{"formula": "C8H5NiS5", "sg": "P21", "case": "at 1.5 GPa", "xc": "AK13", "largest single-site spin moment (m_max) [Bohr magnetons]": 0.437}
{"formula": "tetragonal CoNi2In", "sg": "I-4m2", "xc": "r2SCAN meta-GGA", "largest single-site spin moment (m_max) [Bohr magnetons]": 1.749}
{"formula": "rhombohedral CuFe2IO6", "sg": "R3", "xc": "HISS", "remark": "not the ground state", "largest single-site spin moment (m_max) [Bohr magnetons]": 4.256}
{"formula": "tetragonal K2BaIrO4", "sg": "I-4m2", "xc": "optB88-vdW", "largest single-site spin moment (m_max) [Bohr magnetons]": 1.515}
{"formula": "trirutile iron tellurate", "xc": "HSEsol", "largest single-site spin moment (m_max) [Bohr magnetons]": 4.263, "expt.": "ordered moment = 4.35 μB (for Fe, roughly, at 3 K, by neutron diffraction, on a polycrystal)"}
{"formula": "PdFeCl4", "sg": "I-4", "case": "spins parallel", "xc": "HSE06 hybrid DFT", "largest single-site spin moment (m_max) [Bohr magnetons]": 3.562}
{"formula": "monoclinic SnV2S6", "sg": "C2/m", "case": "collinear AFM, moments changing sign from one (010) plane to the next", "xc": "HSE06+D3(BJ)", "largest single-site spin moment (m_max) [Bohr magnetons]": 1.173}
{"formula": "tetragonal MoGaOF2", "sg": "P4/mmm", "xc": "LDA+SOC", "remark": "doubtful", "largest single-site spin moment (m_max) [Bohr magnetons]": 0.001}
{"formula": "monoclinic Mn2RhSe4", "sg": "C2/m", "case": "++− spin pattern", "xc": "AM05", "largest single-site spin moment (m_max) [Bohr magnetons]": 3.328, "energy relative to the ferromagnetically initialized state [meV per Mn atom]": -6.985}
{"formula": "tetragonal Ba4CuO5", "sg": "I4/m", "case": "constrained to the Ca4CuO5 lattice", "xc": "HSE06 hybrid DFT", "largest single-site spin moment (m_max) [Bohr magnetons]": 0.691}
{"formula": "TiNbF6", "sg": "Fm-3m", "xc": "MS0", "remark": "doubtful", "largest single-site spin moment (m_max) [Bohr magnetons]": 1.513}
{"formula": "tetragonal Mg7MnO8", "sg": "P4/mmm", "case": "+0.5% [110] uniaxial strain", "xc": "r2SCAN meta-GGA", "largest single-site spin moment (m_max) [Bohr magnetons]": 4.501, "50th-percentile optical transition energy [eV]": 11.89, "strain energy [meV/atom]": 0.196, "uniaxial stress (+ tensile, − compressive) [GPa]": 1.526}
{"formula": "rhombohedral Ba3NiO4", "sg": "R-3c", "case": "ε_biax = +1% in the (0001) plane", "xc": "DFT (PBEsol)", "largest single-site spin moment (m_max) [Bohr magnetons]": 1.249, "strain energy [meV/atom]": 1.686, "avg. in-plane stress (+ = tension) [GPa]": 1.637}
{"formula": "Cu2FeGeSe4", "sg": "Pmn21", "xc": "HSE06 hybrid DFT", "remark": "not the ground state", "largest single-site spin moment (m_max) [Bohr magnetons]": 3.449}
{"formula": "PbMn2Cl6", "sg": "P-31m", "xc": "PBEsol+SOC", "largest single-site spin moment (m_max) [Bohr magnetons]": 4.420, "largest magnitude of the atomic orbital moment μ_L [Bohr magnetons]": 0.008}
{"formula": "RbFeF6", "sg": "R-3m", "case": "spins parallel", "xc": "HSE06 hybrid DFT", "largest single-site spin moment (m_max) [Bohr magnetons]": 2.757}
{"formula": "triclinic C14H8Fe2N6O4S4", "sg": "P-1", "case": "at a pressure of 8 GPa", "xc": "r²SCAN+SOC", "largest single-site spin moment (m_max) [Bohr magnetons]": 2.608, "largest magnitude of the atomic orbital moment μ_L [Bohr magnetons]": 0.019}
{"formula": "monoclinic BaV3O8", "sg": "C2/m", "xc": "MS0", "largest single-site spin moment (m_max) [Bohr magnetons]": 0.916}
{"formula": "Li2UO3", "sg": "C2/m", "xc": "r2SCAN meta-GGA", "largest single-site spin moment (m_max) [Bohr magnetons]": 2.008}
{"formula": "trigonal TiNb3S4Se4", "sg": "P3m1", "case": "at a pressure of 3 GPa", "xc": "HISS", "largest single-site spin moment (m_max) [Bohr magnetons]": 0.637}
{"formula": "LiMgLa2Co2Si4", "sg": "C222", "xc": "HSEsol", "largest single-site spin moment (m_max) [Bohr magnetons]": 1.850}
{"formula": "Mn2GeCl6", "sg": "C2/m", "case": "on the lattice of Mn2GeBr6", "xc": "HSE06 hybrid DFT", "largest single-site spin moment (m_max) [Bohr magnetons]": 4.594}
{"formula": "LaMnO3", "sg": "R-3", "xc": "r2SCAN meta-GGA", "remark": "not the ground state", "largest single-site spin moment (m_max) [Bohr magnetons]": 4.323, "expt.": "LaMnO3 (Pnma): ordered moment = 3.7 μB (for Mn)"}
{"formula": "orthorhombic Cr2S2ClI", "sg": "Pmm2", "xc": "vdW-DF-C09", "largest single-site spin moment (m_max) [Bohr magnetons]": 2.886}
{"formula": "tetragonal europium hydride chloride", "sg": "P4/nmm", "case": "-1% [110] uniaxial strain", "xc": "PBEsol+U", "largest single-site spin moment (m_max) [Bohr magnetons]": 6.773}
{"formula": "monoclinic Ca2MnS3", "sg": "C2/m", "case": "at a pressure of 6 GPa", "xc": "TASK", "largest single-site spin moment (m_max) [Bohr magnetons]": 4.480}
{"formula": "tetragonal Ti2Co3Ni2Al3", "sg": "P4mm", "case": "at a pressure of 4 GPa", "xc": "DFT (PBEsol)", "remark": "doubtful: the run may have ended in a false, metastable or unconverged electronic or spin state", "largest single-site spin moment (m_max) [Bohr magnetons]": 0.000}
{"formula": "tetragonal NdBiTe", "sg": "P4/nmm", "xc": "DFT (PBEsol)", "largest single-site spin moment (m_max) [Bohr magnetons]": 3.039}
{"formula": "trigonal CuCoRhF6", "sg": "P312", "case": "ferromagnetic alignment", "xc": "CAM-B3LYP", "largest single-site spin moment (m_max) [Bohr magnetons]": 2.766}
{"formula": "tetragonal PbCoS2", "sg": "P4/nmm", "case": "ferromagnetically ordered", "xc": "r2SCAN meta-GGA", "remark": "doubtful", "largest single-site spin moment (m_max) [Bohr magnetons]": 1.378}
{"formula": "TiBr2Cl", "sg": "Ama2", "xc": "HSE12", "largest single-site spin moment (m_max) [Bohr magnetons]": 0.210}
{"formula": "wolframite-type nickel molybdate", "case": "++− spin pattern", "xc": "PBEsol+SOC", "largest single-site spin moment (m_max) [Bohr magnetons]": 1.402, "largest magnitude of the atomic orbital moment μ_L [Bohr magnetons]": 0.132, "energy measured from the state obtained with initially parallel spins [meV per Ni atom]": -41.68, "expt.": "NiMoO4 (C2/m): ordered moment = 1.62 μB (for Ni, 1.5 K, neutron powder diffraction)"}